| compound | space group | case | theory | remark | result | observed |
|---|---|---|---|---|---|---|
| In$_{2}$Al$_{2}$AsBi$_{3}$ | P3m1 | - | r2SCAN | - | formation energy from the elements -0.10 eV/atom | - |
| ZnRhHf$_{4}$ | P4/mmm | - | r²SCAN+SOC | - | volume per atom 19.0 Å³ per atom | - |
| Sr4SnTe5 | R-3m | - | PET-MAD-S 1.6 (machine-learned potential) | - | min. optical phonon freq. at Γ (imag. as negative) 36.44 1/cm | - |
| Cu3Si2 | C2/m | - | HISS+SOC | - | computed energy band gap 0.00 eV | - |
| BiFeO$_{3}$ (BFO) | R$\bar{3}$c | - | WC | - | DOS within ~0.2 eV of E$_{F}$ 0.590 states/eV per atom; spin polarization around the Fermi energy -52.72 %; maximum atom-resolved spin moment 3.213 μB | BiFeO3 (rhombohedrally distorted perovskite, R3c): ordered moment = 4.11 μB (single crystal, for Fe) |
| ordered Ge$_{0.5}$Si$_{3.5}$C | R3m | - | AM05 | - | DOS within ~0.2 eV of E$_{F}$ 0.105 states/eV per atom | - |
| Nb$_{6}$CN$_{5}$ | P$\bar{6}$m2 | - | optB88-vdW | - | volume per atom 11.1 Å³ per atom | - |
| RhIrSrSe$_{6}$ | P312 | - | AM05 | - | DOS within ~0.2 eV of E$_{F}$ 0.384 states/eV per atom | - |
| CaSnSe2 | P4/mmm | - | HISS | - | volume per atom 26.7 Å³ per atom | - |
| Pb4GeSn3 | Amm2 | -2.4% biaxial strain in the (010) plane | r2SCAN | - | lattice parameter along the a axis 4.589 Å; b 9.504 Å; lattice parameter c 13.13 Å; crystallographic density D$_{x}$ 7.290 g/cm^3; nearest-neighbor distance averaged over all atoms 2.798 Å; shortest Pb–X distance (X in the first shell) 2.772 Å | - |
| AlAg$_{4}$Y | F$\bar{4}$3m | constrained to the YAg$_{4}$In lattice | r2SCAN | - | nearest-neighbor distance averaged over all atoms 2.925 Å; average distance from the Al site to its 16 nearest neighbors 3.281 Å | - |
| ZnCd$_{3}$S$_{3}$Te | P3m1 | +1.5% biaxial strain parallel to (0001) | PET-OMat-S (machine-learned potential) | - | min. optical phonon freq. at Γ (imag. as negative) 28.48 1/cm | - |
| MgCaSe$_{2}$ | C2/m | - | r2SCAN | - | average electronic part of the relative permittivity 4.411; orientationally averaged refractive index in the long-wavelength limit 2.100 | - |
| V$_{3}$WN$_{4}$ | Pmm2 | - | PBEsol | - | Θ$_{D}$ (elastic) 875.2 K | - |
| Fe2AlB2 | Cmmm | - | LDA | - | magnetization M 0.46 Bohr magnetons per atom | net moment = 0.48 μB/atom (at 2 K, by magnetometry, on a single crystal) |
| Cu$_{7}$Si | Fm$\bar{3}$m | +0.5% strain applied along the [110] axis | PBEsol+D3(BJ) | - | computed energy band gap 0.00 eV | - |
| CuV$_{5}$ | Cmmm | - | PBEsol | - | Θ$_{D}$ (elastic) 412.4 K | - |
| Au$_{2}$K$_{3}$CsSb$_{2}$ | Pm | - | PBEsol | - | Θ$_{D}$ (elastic) 120.7 K | - |
| W$_{6}$SiAs | Pm$\bar{3}$ | - | BLYP | - | DOS within ~0.2 eV of E$_{F}$ 0.580 states/eV per atom | - |
| CrC$_{2}$ | P6/mmm | - | MACE-MPA-0 (machine-learned potential) | not the ground state | min. optical phonon freq. at Γ (imag. as negative) -385.2 1/cm | - |
| Al$_{2}$In$_{5}$P$_{7}$ | R3m | - | HLE16 | - | direction-averaged hole mass m$_{h}$ (harmonic mean) 0.307 m0 | - |
| Sn$_{4}$Cu$_{3}$ | C2/m | - | PET-OMat-S (machine-learned potential) | - | formation energy from the elements 0.00 eV/atom | - |
| CdSc2O | R3m | on the lattice of MgSc2O | r2SCAN | - | DOS within ~0.2 eV of E$_{F}$ 0.656 states/eV per atom; mean Fermi speed 2.935 10⁵ m/s; ħω_p (directional average) 3.303 eV; intraband plasma frequency ω$_{p}$ (E ∥ ab) 3.881 eV; ħω_p,c 1.613 eV; orientation-averaged ρλ product 17.39 10⁻¹⁶ Ω m² | - |
| Ni$_{2}$YGeAs | I4mm | - | PET-OMat-S (machine-learned potential) | - | bulk modulus B$_{0}$ 114 GPa | - |